Computed values

When ordered Rb<sub>0.5</sub>Li<sub>0.5</sub>NbO<sub>2</sub> (P-3m1, no. 164) is calculated with r²SCAN, the mean atomic volume is 11.5 Å^3/atom. We ran r²SCAN+rVV10 on FeSbS (P2<sub>1</sub>/c, no. 14) and found that its bulk modulus K is 134 GPa. We ran r²SCAN on a (203)-oriented surface of iron chromium nitride (Fe<sub>3</sub>CrN<sub>4</sub>) (P-4m2, no. 115) and found that its specific surface energy is 1.53 J m⁻². When a (001)-oriented surface of potassium silver tin telluride (KAgSnTe<sub>2</sub>) (Pnma, no. 62) is calculated with r²SCAN+rVV10, the ionisation energy is 3.88 eV. We ran HSE06, as a correction to r²SCAN+rVV10 on Cs<sub>2</sub>Cu<sub>2</sub>TiSnO<sub>6</sub>(001) surface (P2<sub>1</sub>/m, no. 11) and found that its E<sub>vac</sub> − E<sub>VBM</sub> (HSE06) is 3.67 eV and its hybrid-functional (HSE06) electron affinity at the most stable facet is 1.14 eV. When Mo2FeB2 (P4/mbm) is calculated with DFT-LDA, the mean atomic volume is 10.0 Å^3/atom. In experiments on it, the volume is 10.60 Å³/atom (diffraction). When intermetallic Nb<sub>6</sub>AgBi(010) surface (Cmcm, no. 63) is calculated with RPBE (remark: on (010), O next to Ag and Bi, H to Ag and Nb), the RPBE dissociative adsorption energy of H<sub>2</sub>O (adjacent fragments) is 1.53 eV. We ran an optimally tuned hybrid (PBE-based, with a spin-orbit correction) on As<sub>4</sub>S<sub>5</sub> (P2<sub>1</sub>/m, no. 11) and found that its calculated band gap indirectness (E<sub>dir</sub> − E<sub>g</sub>) from the optimally tuned hybrid is 0.27 eV. When cerium copper oxide (Ce<sub>9</sub>Cu<sub>2</sub>O<sub>20</sub>) (I4<sub>1</sub>/a, no. 88) is calculated with r²SCAN+U, the bulk modulus K is 181 GPa. When tantalum tungsten oxide (Ta<sub>2</sub>W<sub>2</sub>O<sub>11</sub>) (R-3m, no. 166) is calculated with r²SCAN+rVV10, the mean atomic volume is 15.3 Å^3/atom. We ran r²SCAN on intermetallic LuScMg<sub>4</sub>Rh<sub>4</sub>(031) surface (Amm2, no. 38) and found that its specific surface energy is 1.30 J m⁻². We ran r²SCAN on Ag2InTe3 (Imm2) and found that its shear modulus is 9 GPa and its Young's modulus is 26 GPa. We ran r²SCAN on La3Cu3Bi4 (I-43d) and found that its mean atomic volume is 25.6 Å^3/atom. We ran HSE on Ba2SrUO6 (Fm-3m) and found that its net magnetization is 0.00 Bohr magnetons per atom. We ran r²SCAN on Cs<sub>2</sub>SrTaO<sub>4</sub>F (Cmcm, no. 63) and found that its formation energy from the elements is -2.96 eV atom⁻¹. When copper hafnium vanadium oxide (CuHf<sub>3</sub>V<sub>8</sub>O<sub>24</sub>) (P-1, no. 2) is calculated with HSE, the mean atomic volume is 13.4 Å^3/atom. We ran r²SCAN on BaAu2O4 (I41/a) (remark: no self-trapped carrier was found) and found that its self-trapping energy of the hole polaron is 0.00 eV. When lanthanum yttrium mercury nitride (LaY<sub>5</sub>HgN<sub>6</sub>) (P4/nmm, no. 129) is calculated with r²SCAN, the crystal density is 6.73 g/cm^3, the decomposition energy ΔE<sub>d</sub> (compound minus competing phases) is 28 meV per atom, the E<sub>coh</sub> per atom is 5.85 eV atom⁻¹ and the density of states at the Fermi energy is 0.09 per eV per atom. We ran r²SCAN on palladium aluminum silicide (Pd<sub>5</sub>AlSi) (P4/mmm, no. 123) and found that its formation energy from the elements is -0.68 eV atom⁻¹. When intermetallic HfPt<sub>5</sub>Ga<sub>2</sub> (I4/mmm, no. 139) is calculated with r²SCAN, the shear modulus is 72 GPa and the Young's modulus is 194 GPa. We ran r²SCAN on nickel zirconium silicide (Ni<sub>2</sub>ZrSi) (P6<sub>3</sub>/mmc, no. 194) (remark: the magnetic order is undecided) and found that its maximum local magnetic moment is 0.11 μ_B, its saturation magnetisation μ_0M_s is 0.05 T, its abs(P(E<sub>F</sub>)) is 38 % and its E(lowest non-FM order) − E(FM) is 1 meV per magnetic atom. When the (310) surface of Zr3Si (P42/n) is calculated with r²SCAN, the specific surface energy is 1.96 J m⁻². When intermetallic NiTlBi<sub>2</sub>(101) surface (Pnma, no. 62) (spin polarisation off) is calculated with r²SCAN, the work function φ is 3.72 eV. When Ba2SrLaRu2Nb2O12 (P42/nnm) is calculated with r²SCAN, the bulk modulus K is 182 GPa. When ordered IrAsTe<sub>0.375</sub>Se<sub>0.625</sub> (P1, no. 1) is calculated with r²SCAN+rVV10, the crystal density is 10.75 g/cm^3, the decomposition energy ΔE<sub>d</sub> (compound minus competing phases) is 50 meV per atom and the E<sub>coh</sub> per atom is 4.94 eV atom⁻¹. When LaSbS<sub>3</sub> (Pna2<sub>1</sub>, no. 33) is calculated with HSE, the calculated minimum vertical gap between the valence and conduction bands is 2.04 eV and the calculated band-gap energy (incl. SOC) is 1.84 eV. When KSb (P21/c) is calculated with r²SCAN+rVV10, the calculated E<sub>g</sub> is 0.94 eV. Experiment gives it a band gap of 0.9 eV. We ran r²SCAN+D4 on the (001) surface of AlMo3Si2(NH)2(OH)N6 (Cm) (remark: may be polar) and found that its specific surface energy is 2.44 J m⁻². When cerium praseodymium fluoride (CePrF<sub>6</sub>) (P321, no. 150) is calculated with r²SCAN, the formation energy from the elements is -4.43 eV atom⁻¹. We ran r²SCAN+rVV10 on K2MgIr8Al5Ge2 (I4/mmm) and found that its crystal density is 10.49 g/cm^3, its decomposition energy ΔE<sub>d</sub> (compound minus competing phases) is 82 meV per atom, its E<sub>coh</sub> per atom is 5.75 eV atom⁻¹ and its density of states at the Fermi energy is 0.34 per eV per atom. When copper zirconium oxide (CuZr<sub>2</sub>O<sub>5</sub>) (P2<sub>1</sub>/c, no. 14) is calculated with r²SCAN+U+rVV10, the formation energy from the elements is -3.02 eV atom⁻¹. When intermetallic Sc<sub>5</sub>RhPd<sub>3</sub>Cu (P4/nmm, no. 129) is calculated with r²SCAN, the crystal density is 6.74 g/cm^3, the decomposition energy ΔE<sub>d</sub> (compound minus competing phases) is 29 meV per atom, the E<sub>coh</sub> per atom is 4.96 eV atom⁻¹ and the density of states at the Fermi energy is 0.57 per eV per atom.